Holes in Ba5ZrN4F2 (space group Amm2) was studied in r2SCAN + spin-orbit coupling (remark: The undoped crystal's own electrons and holes change the coefficient by 10 μV/K or more up to 10¹⁸ per cm³ at 900 K, and the second set's often at heavier doping and lower temperature too. Those values hang on the gap, and on giving electrons and holes the same relaxation time. r2SCAN usually makes a gap too narrow. HSE06 gives these bands a gap of 1.81 eV), where its maximum S²σ/τ at 300 K for abs(S) ≥ 100 μV/K equals 8.5 ×10¹⁰ W/(m K² s).
Hole carriers in Ba₂ZnTeO₆ (space group R-3m) was studied in HSE06 + spin-orbit coupling, where its thermopower at 600 K for a doping level of 1e+18 cm⁻³ equals 782 μV/K, its thermopower at 600 K for a doping level of 1e+19 cm⁻³ equals 584 μV/K, its thermopower at 600 K for a doping level of 1e+20 cm⁻³ equals 385 μV/K and its thermopower at 600 K for a doping level of 1e+21 cm⁻³ equals 186 μV/K.
Li2B4O7 (space group I41cd) was studied in DFT (r2SCAN), where its single-crystal elastic constant C11 equals 132 GPa, its single-crystal elastic constant C12 equals -2.0 GPa, its single-crystal elastic constant C13 equals 24.8 GPa, its single-crystal elastic constant C33 equals 44.3 GPa, its single-crystal elastic constant C44 equals 57.2 GPa and its single-crystal elastic constant C66 equals 57.9 GPa. Measurements on it find a C11 of 126.7 GPa (single crystal), a C12 of 3.57 GPa (tetragonal (4mm), single crystal), a C13 of 31.9 GPa, a C33 of 55.4 GPa (tetragonal), a C44 of 57.4 GPa and a C66 of 46.4 GPa (tetragonal).
Hole carriers in K₂Se₂O₇ (space group C2/c) was studied in r2SCAN + spin-orbit coupling (remark: The holes are so heavy that they may hop rather than move in bands, which the calculation assumes), where its (PF/τ)_max (300 K) equals 3.4 ×10¹⁰ W/(m K² s), its (PF/τ)_max (600 K) equals 3.7 ×10¹⁰ W/(m K² s) and its (PF/τ)_max (900 K) equals 3.4 ×10¹⁰ W/(m K² s).